Simulation summary

When Zn2Pb3S3Se2 in R-3m is calculated with DFT-r2SCAN, the calculated electronic band gap is 0.34 eV.

We ran DFT-PBEsol on KSbF4 in C2 and found that its shear modulus (VRH average) is 6.89 GPa, its isotropic Young's modulus in the Voigt–Reuss–Hill (VRH) scheme is 18.43 GPa, its polycrystalline Poisson's ratio ν (Hill average) is 0.337, its speed of sound (longitudinal, polycrystalline) is 2.765 km s⁻¹ and its transverse sound velocity v<sub>t</sub> of the polycrystalline aggregate is 1.371 km s⁻¹.

When Au5 Cr1 in Cmmm, orthorhombic (uniaxial strain ∥ [010]: -3.6%, transverse dimensions constant) is calculated with TM, the magnetization M is 0.69 μ_B/atom.

When N1 O1 V6 in R-3, rhombohedral is calculated with PET-OMat-S (machine-learned potential), the volume is 13.4 A^3/atom.

When Cu1 H6 Pb1 in R-3m, rhombohedral is calculated with DFT-HSE06, the calculated electronic band gap is 0.00 eV.

When Mo1 S4 Ta1 in P-6m2, hexagonal (under uniaxial strain of -0.5% in the [0001] direction) is calculated with r2SCAN+rVV10, the calculated electronic band gap is 0.00 eV.

We ran DFT (LDA) on F1 I3 in Cmc2<sub>1</sub>, orthorhombic (remark: without LO-TO splitting) and found that its highest phonon wavenumber at q = 0 (without LO–TO splitting) is 318 cm⁻¹.

We ran EAM (force field) on Cu1 Pt5 in P-6m2, hexagonal and found that its shear modulus (VRH average) is 55.26 GPa, its isotropic Young's modulus in the Voigt–Reuss–Hill (VRH) scheme is 153.4 GPa, its elastic stiffness coefficient c<sub>11</sub> is 360.0 GPa, its elastic stiffness coefficient c<sub>12</sub> is 231.1 GPa, its elastic stiffness coefficient c<sub>13</sub> is 167.4 GPa and its elastic stiffness coefficient c<sub>33</sub> is 264.2 GPa.

We ran DFT-PBEsol on Al2 Ga3 P2 Sb3 in I-4m2, tetragonal (under +1.5% shear between [110] and [001]) and found that its calculated electronic band gap is 0.18 eV.

Measurements on GaSb (F-43m) find a formation enthalpy of -43.9 kJ/mol (298 K). We ran DFT-PBEsol on B1 gallium(III) antimonide and found that its formation energy from the elements is 0.02 eV per atom.

When θ-TaN in P-6m2 (-2.4% biaxial strain in the (10-10) plane) is calculated with HSE03, the near-Fermi-level density of states (DOS, window half-width ≈ 0.2 eV) is 0.015 states/eV per atom, the total energy per atom referenced to zero strain is 35.19 meV per atom and the mean in-plane stress σ<sub>∥</sub> (positive = tensile) is -22.96 GPa.

In the lab, Al2Te3 (wurtzite, P63mc) shows an optical gap of 2.2 eV (300 K). We ran DFT-PBEsol on dialuminum tritelluride in I4<sub>1</sub>md, tetragonal and found that its calculated minimum vertical band gap is 1.837 eV.

When Ag1 Cl6 Co1 Na2 in P-3m1, trigonal is calculated with PET-OMat-S (machine-learned potential), the min. optical phonon freq. at Γ (imag. as negative) is -77.07 cm⁻¹.

When ScPt2Ag in P4/mmm is calculated with DFT-PBEsol (remark: without LO-TO splitting), the highest phonon wavenumber at q = 0 (without LO–TO splitting) is 227 cm⁻¹.

We ran PET-OMat-S (machine-learned potential) on B1 Pt4 U1 in P6/mmm, hexagonal (+0.5% isotropic strain within the (11-20) plane) and found that its total energy per atom referenced to zero strain is 0.778 meV per atom and its mean in-plane stress σ<sub>∥</sub> (positive = tensile) is 1.516 GPa.

We ran MACE-MPA-0 (machine-learned potential) on Co6PtNi in Pmm2 and found that its min. optical phonon freq. at Γ (imag. as negative) is 88.66 cm⁻¹.

As measured, unstrained MnS2 (Pa-3) has an ordered moment of 5 μB (for Mn, 4.2 K). We ran DFT-HSE06 on manganese disulphide in P6<sub>3</sub>mc, hexagonal (-1.2% isotropic strain within the (0001) plane) and found that its highest spin moment of any atom is 3.334 Bohr magnetons.

We ran rev-vdW-DF2 on Cl1 P1 Te1 in P3m1, trigonal and found that its bulk modulus B is 36 GPa.

When Se2 Te1 Zn3 in P3m1, trigonal is calculated with Stillinger-Weber (force field) (remark: without LO-TO splitting), the highest phonon wavenumber at q = 0 (without LO–TO splitting) is 323 cm⁻¹.

We ran r2SCAN+D3(BJ)-ATM on Ir1 Sr2 in I4/mcm, tetragonal and found that its formation energy from the elements is -0.11 eV per atom.

When Hg1 Mg4 Se2 Te3 in R3m, rhombohedral (under uniaxial strain of +1.6% in the [11-20] direction) is calculated with DFT-r2SCAN, the electron effective mass m* is 0.15 m0.

We ran DFT (LDA) on Cl1 S1 V1 in C2/m, monoclinic (remark: doubtful: it includes the strain energy of another functional's geometry) and found that its formation energy from the elements is -1.30 eV per atom.

In experiments on Cu (Fm-3m), the volume is 11.81 Å³/atom (diffraction). We ran DFT-HSE06 on hcp copper in P6<sub>3</sub>/mmc, hexagonal and found that its volume is 12.0 A^3/atom.

When Sc2RePt3Si4 in P-4m2 (on the lattice of Y2RePt3Si4) is calculated with HSE12, the near-Fermi-level density of states (DOS, window half-width ≈ 0.2 eV) is 0.276 states/eV per atom.

When K2NiF4-type SRO214 is calculated with DFT-PBEsol, the near-Fermi-level density of states (DOS, window half-width ≈ 0.2 eV) is 0.476 states/eV per atom.

When ScAg5As in P4/mmm (-1% biaxial strain in the (001) plane) is calculated with DFT (LDA), the volume is 18.1 A^3/atom.

We ran DFT-PBEsol on Rb2K2MgP2 in R-3m and found that its θ<sub>D</sub> from the mean sound velocity is 181.6 K.

When Ca1 O6 Pb2 Ru1 in R-3, rhombohedral (ordering with R-3 symmetry, 57% of pairs unlike) is calculated with DFT-PBEsol, the magnetization M is 0.14 μ_B/atom.

When Al1 Ru3 Sn1 Y1 in P-6m2, hexagonal is calculated with optPBE-vdW, the volume is 18.6 A^3/atom.

When Sr2YTaO6 (P21/c) at ambient pressure is measured, the band gap is 4.7 eV (powder, diffuse reflectance). We ran DSH on strontium yttrium tantalate in P2<sub>1</sub>/c, monoclinic (at p = 12 GPa) and found that its calculated electronic band gap is 6.72 eV.

When Cu1 Hf1 P1 Si1 in P4/nmm, tetragonal is calculated with MS2, the near-Fermi-level density of states (DOS, window half-width ≈ 0.2 eV) is 0.157 states/eV per atom.

We ran DFT-r2SCAN on B2 Cu2 S3 Se1 in Pc, monoclinic (under uniaxial strain of +3% in the [100] direction) and found that its volume is 14.9 A^3/atom.